Crystal; Symmetry; experimental value; Method; Remark; Result
ordered K₁.₅Na₁.₅As; Pn3̄m, cubic; -; HSE06; -; calculated direct band gap 1.09 eV
MgSe; P4₂/mnm, tetragonal; MgSe (zincblende, F-43m): band gap = 4.0 eV; HSE06; -; calculated direct band gap 3.61 eV
Cs2HgPb; Cmcm; -; HSE06; -; calculated direct band gap 0.70 eV
Hf₃Te₂S₂Cl₄; P2, monoclinic; -; HSEsol; -; "calculated direct band gap 0.73 eV; density ρ 5.29 g/cm3; E_hull (compound itself excluded from the hull) 37 meV per atom"
PtBr4; I-43m; -; HSE06; -; calculated direct band gap 1.87 eV
Cs3Sc2Br9; P-3m1; -; r2SCAN+rVV10; -; calculated direct band gap 3.32 eV
Ga₄SiSe₄; I4̄, tetragonal; -; PBE; -; calculated direct band gap 1.30 eV
K₄ZnTe₃O₁₂; R3̄m, rhombohedral; -; HSE06; -; calculated direct band gap 2.85 eV
InHf₂SbO₈; P2, monoclinic; -; r2SCANh; -; "calculated direct band gap 4.83 eV; density ρ 8.27 g/cm3; E_hull (compound itself excluded from the hull) 29 meV per atom"
MnCrO₄; I4₁/a, tetragonal; -; r2SCAN+U; -; calculated direct band gap 0.19 eV
Ba₃MgMn₂O₆; C2, monoclinic; -; HSE06; -; calculated direct band gap 2.84 eV
Ba₃IrSi₃N₃; P6₃/m, hexagonal; -; HSE06; -; calculated direct band gap 0.71 eV
Na₂S₂O₇; C2, monoclinic; -; PBEsol; -; calculated direct band gap 5.31 eV
La₃Mg₂NbO₉; P3̄m1, trigonal; -; HSE06; -; calculated direct band gap 4.46 eV
CdB₂O₄; I4̄, tetragonal; -; HSE06; -; calculated direct band gap 6.19 eV
IO₃; P1̄, triclinic; -; r2SCAN+D4; -; calculated direct band gap 2.59 eV
RbCdSb; Pnma, orthorhombic; -; HSEsol; -; "calculated direct band gap 0.58 eV; density ρ 5.78 g/cm3; E_hull (compound itself excluded from the hull) 19 meV per atom"
Li₅Tl₃Br₁₂; P1̄, triclinic; -; r2SCAN+rVV10; -; calculated direct band gap 1.97 eV
BeGaAsTe; R3m, rhombohedral; -; HSE06; -; calculated direct band gap 1.73 eV
Na₂FeHfS₄; I4̄, tetragonal; -; HSE06; -; calculated direct band gap 3.17 eV
RbYCdTe₃; Cmcm, orthorhombic; -; r2SCAN+rVV10; -; calculated direct band gap 1.89 eV
Dy₂CrSbO₇; Imma, orthorhombic; -; r2SCAN+U; 4f levels left out; calculated direct band gap 2.65 eV
Be₂MnF₆; C2, monoclinic; -; PBE; -; calculated direct band gap 3.55 eV
Pb(OH)₄; Fdd2, orthorhombic; -; r2SCAN+rVV10; -; calculated direct band gap 1.33 eV
CsBeSF; P6̄m2, hexagonal; -; HSE06; -; "calculated direct band gap 4.08 eV; density ρ 3.05 g/cm3; E_hull (compound itself excluded from the hull) 67 meV per atom"
CaCo4O5; Pbcn; -; r2SCANh; -; "calculated direct band gap 1.84 eV; density ρ 4.70 g/cm3"
BaCO3; Pmmn; -; HSE06; -; calculated direct band gap 6.55 eV
BaSrSn₂N₄; I4̄, tetragonal; -; HSE06; -; calculated direct band gap 2.27 eV
LuCmO₃; Cm, monoclinic; -; HSE06; -; calculated direct band gap 4.70 eV
AgNbSe₂; P6₃/mmc, hexagonal; -; HSE06; -; calculated direct band gap 0.91 eV
chalcopyrite AgAlSe₂; I4̄2d, tetragonal; band gap = 2.55 eV, density = 5.07 g/cm³ (chalcopyrite, X-ray); HSE06; -; "calculated direct band gap 2.31 eV; density ρ 4.89 g/cm3; E_hull (compound itself excluded from the hull) -75 meV per atom"
RbZnAs; P63/mmc; -; HSE06; -; calculated direct band gap 1.09 eV